GaInO3 II, at 3 GPa | DFT (PBEsol) | lattice constant a: 3.312 Å | lattice constant c: 12.00 Å | density: 6.775 g/cm³ | mean distance to the nearest neighbour: 1.981 Å | shortest distance from Ga to its first shell of neighbours: 1.912 Å | longest distance from Ga to its first shell of neighbours: 1.951 Å [experiment: GaInO3 (P63/mmc) at ambient pressure: a = 3.31, c = 12.039 Å (diffraction)]
LaO6RbSrW [F-43m, cubic] | DFT (PBE) | lattice constant a: 8.633 Å | density: 6.110 g/cm³ | mean distance to the nearest neighbour: 2.206 Å
K2BiCPO7 [P21/m], +1.5% uniaxial strain along [100] | DFT (PBEsol) | lattice constant a: 5.942 Å | lattice constant b: 7.093 Å | lattice constant c: 9.742 Å | density: 3.578 g/cm³ | mean distance to the nearest neighbour: 1.700 Å | shortest distance from C to its first shell of neighbours: 1.249 Å
Cl2F2Ti [Cmmm, orthorhombic], -1% biaxial strain in the (010) plane | r2SCAN+D3(BJ) | lattice constant a: 3.846 Å | lattice constant b: 14.93 Å | lattice constant c: 3.843 Å | density: 2.360 g/cm³ | mean distance to the nearest neighbour: 2.045 Å | shortest distance from Ti to its first shell of neighbours: 1.921 Å